Computed values

We ran r2SCAN+rVV10 on RbSnIO6 (P6322) and found that its net magnetic moment is 0.00 μB per atom.
We ran r2SCAN+rVV10 on CuSO4·H2O (C2/c) and found that its density is 3.46 g/cm³, its energy above competing phases is 7 meV/atom and its cohesive energy is 4.12 eV/atom.
We ran DFT (r2SCAN) on Cs2SrMgH6 (Fm-3m) and found that its formation energy is -0.40 eV per atom.
We ran hybrid DFT (HSE06) on RbGeIO6 (P312) and found that its calculated least direct gap is 4.87 eV, its density is 4.47 g/cm³ and its energy above competing phases is 16 meV/atom.
When Ruddlesden–Popper Cl₂Cs₂I₂Sn (I4/mmm) is calculated with r2SCAN+rVV10, the energy to give off solid I is 0.91 eV per I atom and the mass that the first step gives off as I is 35.8 %.
Experiment gives AgBaSb (P63/mmc) a volume of 30.99 Å³/atom (diffraction). We ran r2SCAN+rVV10 on AgBaSb (P6₃/mmc) and found that its volume is 31.2 Å³ per atom.
We ran hybrid DFT (HSE06) on BeLiO₃Sb (P1̄) and found that its calculated band gap is 3.89 eV.
We ran DD-r2SCANH with spin-orbit coupling on dithallium tritelluride (Tl₂Te₃) (C2/c) and found that its excess of the least direct gap over the band gap by DD-r2SCANH is 0.24 eV.
When BaBr₆Li₂Sr (Pm) is calculated with BEEF-vdW, the volume is 30.5 Å³ per atom.
We ran DFT (r2SCAN) on Au₂Ga₂Sn (P6₃/mmc) and found that its formation energy is -0.20 eV per atom.
We ran r2SCAN+U on iron(II) niobate (FeNb₂O₆) (P1) and found that its density is 5.48 g/cm³.
We ran r2SCAN+rVV10 on F₆NbO₂Ta (C2) and found that its density is 5.23 g/cm³ and its cohesive energy is 5.94 eV/atom.
Measurements on BaFe2O4 (Cmc21) find a volume of 15.40 Å³/atom (diffraction). When barium monoferrite (BaFe₂O₄) (Fmmm) is calculated with DFT (r2SCAN), the volume is 16.4 Å³ per atom.
When Co₅Mn₄Ti (P4/mmm) is calculated with DFT-PBE, the volume is 12.0 Å³ per atom.
When Nb₃Se₆Tl₂ (R32) is calculated with DFT (r2SCAN), the formation energy is -0.94 eV per atom.
When BaMg2HgCd (I4mm) is calculated with DFT (r2SCAN), the density is 5.75 g/cm³, the cohesive energy is 1.72 eV/atom and the states at Fermi level is 0.66 per eV per atom.
When K2NpO4 (I4/mmm) is calculated with DFT (r2SCAN), the largest atomic moment is 0.93 μB, the magnetisation is 0.00 T and the lead of parallel spins over the best other order is -13 meV per magnetic atom.
When CuKLa₂Se₆ (C2/c) is calculated with DFT (r2SCAN), the calculated band gap is 0.79 eV.
We ran DFT (r2SCAN) on Fe₃GeLa (P4/nmm) and found that its largest atomic moment is 2.83 μB, its magnetisation is 0.00 T, its size of the spin polarisation at Fermi level is 0.0 % and its lead of parallel spins over the best other order is -5 meV per magnetic atom.
We ran r2SCAN+U on CCs₃NiO₅ (P1̄) and found that its formation energy is -1.65 eV per atom.
We ran r2SCAN+D4 on germane (GeH₄) (Immm) and found that its density is 2.51 g/cm³.
When Cl₆CoLiTl₂ (Fm3̄m) is calculated with r2SCAN+rVV10, the formation energy is -1.28 eV per atom.
We ran DD-r2SCANH with spin-orbit coupling on CsMg₄P₃ (P4/mmm) and found that its calculated band gap is 2.50 eV.
We ran DFT-PBE on Co₂Fe₂N (P4/mmm) and found that its largest atomic moment is 2.18 μB, its magnetisation is 1.73 T, its size of the spin polarisation at Fermi level is 46 % and its lead of parallel spins over the best other order is 71 meV per magnetic atom.
We ran hybrid DFT (HSE06) on zinc metagermanate (ZnGeO₃) (Pnma) and found that its calculated least direct gap is 3.97 eV.
We ran DFT-PBE on Cr₃In₂O₁₂ (C2) (no spin) and found that its formation energy is -1.61 eV per atom.
When Na2PtGa (P63/mmc) is calculated with r2SCAN+rVV10, the net magnetic moment is 0.00 μB per atom.
We ran r2SCAN+D4 on C₂HO₂NS₂ (P1̄) and found that its net magnetic moment is 0.00 μB per atom.
When Br₃C₈Gd₈ (Pmm2) is calculated with r2SCAN+rVV10, the largest atomic moment is 6.91 μB, the magnetisation is 0.00 T, the size of the spin polarisation at Fermi level is 0.0 % and the lead of parallel spins over the best other order is -19 meV per magnetic atom.
When α-Eu₂GeS₄ is calculated with DFT (r2SCAN), the calculated band gap is 0.26 eV.
We ran the Bethe-Salpeter equation (on r2SCAN's bands) on BaHfLi₂O₈Si₂ (P3̄) and found that its binding energy of the lowest singlet exciton by the Bethe-Salpeter equation is 1.072 eV, its height of the first bright exciton above the lowest singlet is 0.000 meV, its total oscillator strength of the first bright exciton is 0.30 per nm³, its best-polarised oscillator strength of the first bright exciton is 0.4 per nm³ and its height of the lowest singlet exciton above the lowest triplet is 55.7 meV.
Experimentally, S4SiSr2 (P21/m) has an optical gap of 4.35 eV (roughly, the onset of absorption, at an unstated temperature, by diffuse reflectance, on a powder). We ran GW (G₀W₀@r2SCAN) on S₄SiSr₂ (Ama2) (start: r²SCAN) and found that its calculated band gap is 5.21 eV.